- Nb3 Se4 in P6_3/m: r2SCAN+rVV10 V/N 21.7 Å3/atom; vs lab value: volume 21.48 Å³/atom (diffraction)
- ilmenite magnesium metastannate, (0001) facet: r²SCAN E_surf 1.06 J m-2
- Cr3AlC2 in P63/mmc, (10-10) surface: r²SCAN (remark: on (10−10), next to Cr) activation barrier E_a for H2(ads) dissociation calculated with the r2SCAN functional 0.09 eV, E_TS for H2 dissociation in r2SCAN -0.16 eV
- Ge3 Pt1 Tm4 in Pmm2, (001) facet: r²SCAN (remark: on the second side of (001), next to Ge and Tm) dissociative chemisorption energy of N2 with fragments on neighbouring sites at the r²SCAN level -1.44 eV
- Rb3I2Br in Immm, (010) surface: r2SCAN+rVV10 E_vac − E_VBM 5.77 eV
- Al2 Bi1 P1 in I-42d: r²SCAN modulus of rigidity 37 GPa, modulus of elasticity 94 GPa
- Cr1 Re1 Ta2 in Fm-3m: r²SCAN modulus of rigidity 100 GPa, modulus of elasticity 264 GPa
- In2 N1 Ti2 in R-3m: r²SCAN formation energy per atom -0.89 eV/atom
- Ba4 Sb4 Sn1 in P4_2/nmc, (110) facet: r2SCAN+rVV10 E_surf 0.37 J m-2
- Ba2 Cu1 N2 Ni2 in Cmce: r²SCAN maximum magnetic moment on an individual atom 0.47 μ_B, saturation magnetic polarisation J_s 0.00 T, unsigned degree of spin polarisation at E_F 0.00 %, energy gain of the FM state over the most stable alternative spin configuration -6 meV per magnetic atom
- Al1 Ba7 Cu16 O16 in I-42m: GGA-PBEsol bulk modulus B_0 77 GPa
- HfTiC2 in R-3m: GGA-PBEsol bulk modulus B_0 254 GPa
- Ba5In2O2 in C2/m, (111) surface: r2SCAN+rVV10 work function φ 2.14 eV
- Tm4N3Se in R-3m: HSE crystal density 10.63 g/cm³, energy relative to the most stable decomposition products 31 meV atom⁻¹
- A15 Ti3Ir in Pm-3n, (321) facet: r²SCAN E_surf 2.14 J m-2
- Mo7 Ta1 in Immm, (001) facet: BEEF-vdW, on RPBE's structures ΔE_CO* (BEEF-vdW) -1.81 eV
- In1 O6 Sb1 Zn2 in R3: r²SCAN modulus of rigidity 74 GPa, modulus of elasticity 195 GPa
- O7 Pa2 Pb2 in Cmmm, point defect V_O^{×}, O-rich: r²SCAN defect formation enthalpy ΔH_f 4.15 eV
- Ag2 Be1 Ge1 S4 in I-4: r2SCAN+rVV10 calculated energy gap 1.97 eV
- Hf2ZrC3 in P-3m1: r²SCAN bulk resistivity at room temperature 14.5 μΩ-cm
- Co1 Ni15 O48 Sr16 in Cm: r2SCAN+U crystal density 5.36 g/cm³, energy relative to the most stable decomposition products 0 meV atom⁻¹
- Pd5 Rh1 in P-3m1: r2SCAN+rVV10 modulus of rigidity 71 GPa, modulus of elasticity 190 GPa
- C1 N1 Zr2 in P4/mmm, (110) facet, slab: large: r²SCAN CO adsorption energy (r2SCAN) -0.934 eV
- Fe4 Si1 in I4/m: r²SCAN V/N 11.6 Å3/atom